DFT results

According to DFT (r2SCAN), TlI3 (space group Pnma) has a volume per atom of 41.8 A^3/atom.
At the r²SCAN+D3(BJ) level, orthorhombic copper germanate shows a volume per atom of 11.7 A^3/atom. As measured, it has a volume of 11.98 Å³/atom (diffraction).
According to DFT (PBEsol), tetragonal CaIn2Zn4 (space group #139) has a volume per atom of 20.0 A^3/atom.
According to PET-OMat-S (machine-learned potential), monoclinic Rb2ZnAsH (space group #11) has a volume per atom of 29.6 A^3/atom.
According to PET-MAD-S 1.6 (machine-learned potential), orthorhombic BiAuF6 (space group #71) (remark: doubtful: it relaxed to a cell whose proportions differ from the given one's by over 8%) has a volume per atom of 21.3 A^3/atom.
At the HISS level, orthorhombic K2Na3LiNi2O4 (space group #21) shows a volume per atom of 15.4 A^3/atom.
At the DFT (PBEsol) level, orthorhombic Cr3FeCo4 (space group #42) shows a volume per atom of 10.3 A^3/atom.
According to hybrid DFT (HSE06), Lu6IrO12 (space group R-3) has a volume per atom of 12.8 A^3/atom.